KVTe2 (C2/m)
functional: r2SCAN+rVV10
formation energy per atom: -0.83 eV atom⁻¹

Ca2Sc2O5 (Cmcm)
functional: r2SCAN+rVV10
formation energy per atom: -3.62 eV atom⁻¹

Li3BiMg2O6 (C2/m)
functional: r2SCAN+rVV10
formation energy per atom: -2.16 eV atom⁻¹

KMnS2 (P-1)
functional: r2SCANh
formation energy per atom: -1.21 eV atom⁻¹

ScTiN2 (R-3m)
functional: r2SCAN
formation energy per atom: -2.07 eV atom⁻¹

LiPaO3 (I4_1/amd)
functional: r2SCAN+rVV10
formation energy per atom: -3.45 eV atom⁻¹

iron(III) arsenate (FeAsO4) (P3_121)
functional: r2SCAN+U
formation energy per atom: -1.52 eV atom⁻¹
experiment: FeAsO4 (P21/c): formation enthalpy -899 kJ/mol (298.15 K, calorimetry)

Ta3Zn2N2 (P63/mmc)
functional: r2SCAN
formation energy per atom: -0.63 eV atom⁻¹